Computed values

| Crystal | Symmetry | System | Theory | Remark | Result | measured |
|---|---|---|---|---|---|---|
| orthorhombic BaSi2 | - | - | GLLB-SC | - | calculated lowest direct band-gap energy E_dir 1.805 eV | BaSi2 (Pnma): smallest direct gap = 1.39 eV (film, 500 nm, 295 K, direct absorption edge from photocurrent spectrum) |
| Y3PS2 | Immm | - | GGA-PBEsol | - | formation energy per atom -2.06 eV atom⁻¹ | - |
| trigonal Hg6S5Te | #156 | - | r²SCAN | - | formation energy per atom -0.20 eV atom⁻¹ | - |
| monoclinic LiVF6 | #12 | +2.4% uniaxial strain along [001] | r²SCAN | doubtful: two programs disagree under PBEsol | V/N 12.9 Å³/atom | - |